## SrCa2AsBr3 (P4/mmm)
DFT-PBEsol results
directional harmonic mean hole mass ⟨1/m_h*⟩⁻¹: 0.305 mₑ
Hill shear modulus: 22.64 GPa
aggregate Young's modulus Y (VRH): 56.09 GPa
highest Γ-point phonon frequency of the simulation cell: 179.3 cm-1
Ca3AsBr3–Sr3AsBr3 mixing energy (Pm-3m endmembers as reference): 17.25 meV atom⁻¹
ν_VRH: 0.239

## Mg3Bi(111) surface (Pm-3m), film thickness 7.9 Å
PBE+D3(BJ) results
remark: doubtful: it includes the strain energy of another functional's geometry
γ_surf: 0.69 J m-2

## NaNO2(010) surface (Imm2), film thickness 11.0 Å
HSE06@PBE results
theoretical direct band gap: 4.004 eV
lab value: bulk NaNO2 (Imm2): optical gap 3.14 eV (293.15 K, optical absorption edge)

## γ-LiAlO2(001) surface, film thickness 6.3 Å
PBE+D3 results
theoretical direct band gap: 3.893 eV

## ordered In0.5Ga0.5N (Pmn21), N-site S (next to 3 Ga and 1 In), 25% S substitution
DFT-PBE results
lattice parameter a: 3.556 angstrom
b lattice parameter: 6.207 angstrom
unit-cell parameter c: 5.965 angstrom
⟨d⟩ from the doped site to its 4 NNs: 2.465 angstrom
per-atom volume change ΔV/V_0: 19.29 %

## In2AlSb2As (P3m1), neutral O interstitial, 24-atom cell, from the pure elements
DFT-r2SCAN results
remark: doubtful: it includes the strain energy of another functional's geometry
energy of formation: -2.20 eV

## L12 NbCo3 (Pm-3m), (111) surface, 8.3 Å film
vdW-DF-cx results
density of states within about 0.2 eV of the Fermi energy: 1.626 states/eV per atom

## ordered W0.5Mo0.5SSe (Pm), freestanding sheet, layer number N = 1
r2SCAN+rVV10 results
theoretical band gap: 1.73 eV
lab value: W0.5Mo0.5SSe (alloy, P63/mmc): optical gap 1.74 eV (nanostructure, UV-Vis absorbance)

## CsCuCl2Br(100) surface (Cmcm), film thickness 14.5 Å
r2SCAN+D3(BJ)-ATM results
work function φ: 5.57 eV

## V2RhCoGe2 (Pmn21)
SevenNet-l3i5 (machine-learned potential) results
remark: doubtful: it relaxed to a cell whose proportions differ from the given one's by over 8%; without LO-TO splitting
highest optical phonon frequency at Γ: 268 cm-1

## zinc-blende AlAs (F-43m), (110) surface, 4.1 Å film
DFT-HSE06 results
valence band maximum below the vacuum level: 6.13 eV
lab value: AlAs (F-43m): ionisation energy 6 eV

## ordered Sn0.25Ge0.25Si0.5C (Pm), neutral Ge-on-Sn antisite, 32-atom host supercell, chemical potentials taken from the elemental phases
DFT-PBE results
remark: doubtful: it includes the strain energy of another functional's geometry
energy of formation: -1.60 eV

## Zr4CN3(010) surface (C2/m), film thickness 4.9 Å
DFT-PBEsol results
work function φ: 3.11 eV

## HfNbCN (P-6m2)
DFT-PBEsol results
density of states within about 0.2 eV of the Fermi energy: 0.382 states/eV per atom
mean carrier speed at the Fermi energy: 6.057 10⁵ m/s

## ordered Mg0.8Zn0.2O (R-3m), neutral O vacancy defect (site 3 of 3), 40-atom host supercell, chemical potentials taken from the elemental phases
DFT-r2SCAN results
energy of formation: 7.52 eV

## TiPtSe3Te (Pm), freestanding sheet, layer number N = 1
r2SCAN+rVV10 results
remark: doubtful
electron affinity χ: 4.91 eV

## CdSnSb2 (R3m), Al substituting for Sn, 1 in 7
DFT (LDA) results
remark: doubtful: it includes the strain energy of another functional's geometry
substitutional energy: -0.23 eV

## fcc Pd(111) surface, film thickness 13.4 Å
WC results
density of states within about 0.2 eV of the Fermi energy: 2.215 states/eV per atom

## Sb2SSeTe (Pm)
r2SCAN+D3(BJ) results
remark: doubtful: it includes the strain energy of another functional's geometry
heat of formation: -0.20 eV/atom

## wurtzite GaN(10-10) surface (P63mc), film thickness 8.3 Å
DFT-PBE results
electron affinity χ: 4.01 eV
lab value: electron affinity 4.06 eV ((10-10) face, scanning tunnelling spectroscopy in vacuum)

## VTaO4(100) surface (I-4m2), film thickness 5.8 Å
r2SCAN+rVV10 results
magnetic moment per atom: 0.29 Bohr magnetons per atom

## ordered Hf1.5Zr1.5PdSi4 (Pm)
r2SCAN+D3(BJ)-ATM results
density of states within about 0.4 eV of the Fermi energy: 0.361 states/eV per atom

## Cu2CdSiSe4 (I-4)
DFT-PBEsol results
theoretical largest E_g near the Fermi energy: 0.427 eV
theoretical energy gap between occupied and unoccupied states: 0.427 eV

## CuAl3 (P-3m1), Cd substituting for Al (next to 9 Al and 3 Cu), 1 in 27
DFT-PBEsol results
substitutional energy: 0.56 eV

## MnFe2Pd4Ni5 (Pmm2), Ni-site Co (next to 4 Fe, 4 Ni and 4 Pd), 10% Co substitution
DFT-PBEsol results
density of states within about 0.4 eV of the Fermi energy: 0.842 states/eV per atom
degree of spin polarisation around E_F: -39.07 %
total spin magnetic moment of the cell: 28.98 μ_B
highest spin moment of any atom: 3.396 μ_B

## NaZnP(100) surface (P4/nmm), film thickness 10.0 Å
PBE+D3(BJ) results
valence band maximum below the vacuum level: 3.77 eV

## cubic GaAs(110) surface, film thickness 12.2 Å
HSE06@PBE results
valence band maximum below the vacuum level: 5.27 eV
lab value: ionisation energy 5.47 eV ((110) face)

## PbI2 (P42/mnm), (001) surface, 11.8 Å film
DFT (LDA) results
remark: doubtful: it includes the strain energy of another functional's geometry
γ_surf: 0.26 J m-2

## Mg5In(10-10) surface (P-62m), film thickness 9.6 Å
revPBE results
remark: doubtful
density of states within about 0.2 eV of the Fermi energy: 0.490 states/eV per atom

## Cs2SnBrCl5 (I4mm)
DFT-PBEsol results
heat of formation: -1.56 eV/atom

## Ga6N5P (Cm), N-site C (site 3 of 5), 1 in every 10 substituted
SevenNet-l3i5 (machine-learned potential) results
substitutional energy: 1.79 eV

## TiVO4 (I-4m2)
DFT-PBEsol results
magnetic moment per atom: 0.16 Bohr magnetons per atom